Calculated properties

Na$_{3}$Bi [Fm-3m], (110) facet, 13.4 Å film | HSE06 (remark: doubtful: the gap is so narrow that the bands may be crossed or inverted) | calculated band-gap energy 0.1 eV; vs experiment: Na3Bi (P63/mmc): band gap = 0.3 eV (film, 2 layers, 5 K, scanning tunnelling spectroscopy)
GeSi$_{2}$C$_{2}$Sn [P3m1], (11-20) facet, 3.5 Å film | LDA | calculated band-gap energy 0.6 eV
chalcopyrite CuInS2 [I-42d], (110) surface, 5.9 Å film | PBE | calculated band-gap energy 0.9 eV; vs experiment: bulk CuInS2 (I-42d): band gap = 1.5 eV (optical absorption and thermoreflectance)
beta-Si$_{3}$N$_{4}$ [P6$_{3}$/m], (0001) facet, 7.3 Å film | HSE06@PBE | calculated band-gap energy 3.3 eV; vs experiment: bulk Si3N4 (amorphous): band gap = 5.0 eV (298 K)
As$_{2}$Se$_{3}$ [C2/m] | PBE0@PBE | calculated band-gap energy 1.5 eV; vs experiment: As2Se3 (amorphous): optical gap = 1.77 eV
wurtzite BP | HSE06@PBE | calculated band-gap energy 1.8 eV; vs experiment: BP (phase not stated): band gap = 2.1 eV (indirect, approximate)
CsKNO8I [I-4m2] | LDA | calculated band-gap energy 0.0 eV
TiPtSe$_{2}$Te$_{2}$ [Cm], 2D form, 3 layers | r2SCAN (remark: doubtful: the gap is so narrow that the bands may be crossed or inverted) | calculated band-gap energy 0.0 eV
InGaP2 [Pmn21], (100) surface, 8.0 Å film | HSE06@PBE | calculated band-gap energy 2.0 eV; vs experiment: bulk Ga0.5In0.5P (alloy, F-43m): band gap = 1.98 eV
Ge$_{2}$Sb$_{2}$S$_{5}$ [Cm] | HSE03 | calculated band-gap energy 0.4 eV
Be$_{2}$PI [R3m], 2D form, 1 layer | HSE06 | calculated band-gap energy 2.3 eV
SnPb$_{3}$O$_{4}$ [I4mm] | rev-vdW-DF2 | calculated band-gap energy 1.0 eV
Zn$_{2}$SSe [P3m1], (11-20) facet, 7.8 Å film | r2SCAN+D3(BJ) | calculated band-gap energy 3.0 eV
GaIn$_{2}$B$_{5}$N$_{8}$ [Pm] | r2SCAN | calculated band-gap energy 1.2 eV
Ga$_{5}$P$_{2}$As$_{3}$ [Imm2], (100) facet, 7.9 Å film | WC | calculated band-gap energy 1.1 eV; vs experiment: bulk GaAs0.6P0.4 (alloy, F-43m): band gap = 1.91 eV (300 K)
HgZnSe$_{2}$ [P3m1], (11-20) facet, 8.3 Å film | PBE | calculated band-gap energy 1.3 eV
fluorite CdF$_{2}$, (111) facet, 15.9 Å film | PBE0@PBE | calculated band-gap energy 5.8 eV; vs experiment: bulk CdF2 (Fm-3m): band gap = 8.0 eV (approximate)
beta-Ga2O3 [C2/m], (001) surface, 22.6 Å film | HSE06@PBE | calculated band-gap energy 2.9 eV; vs experiment: bulk Ga2O3 (β, C2/m): optical gap = 4.7 eV (single crystal, (001) face, UV transmission)
Ni$_{2}$AlAs [Pmc2$_{1}$], (010) facet, 11.4 Å film | optB88-vdW | calculated band-gap energy 0.0 eV
delafossite YCuO$_{2}$ [R-3m], (11-20) facet, 7.0 Å film | HSE06 | calculated band-gap energy 3.3 eV; vs experiment: bulk YCuO2 (phase not stated): optical gap = 3.5 eV
HfZrO$_{4}$ [Pmmn], (100) facet, 3.6 Å film | HSE06@PBE | calculated band-gap energy 5.5 eV
SC16 GaAs [Pa-3], (110) facet, 4.9 Å film | HSE06 (remark: doubtful: the cells may differ in a second way, such as a distortion that only some of them made, so their differences needn't come from the stated change) | calculated band-gap energy 1.1 eV; vs experiment: GaAs (phase not stated): band gap = 1.5 eV (single crystal, (110) face, n-type, tunneling gap at clean surface region, scanning tunneling spectroscopy)
NaMoO2 [R-3m], (11-20) surface, 5.7 Å film | PBEsol (remark: doubtful: the gap is so narrow that the bands may be crossed or inverted) | calculated band-gap energy 0.1 eV
Nb$_{2}$W$_{2}$S$_{7}$Se [Pm] | GFN1-xTB (tight binding) | calculated band-gap energy 0.0 eV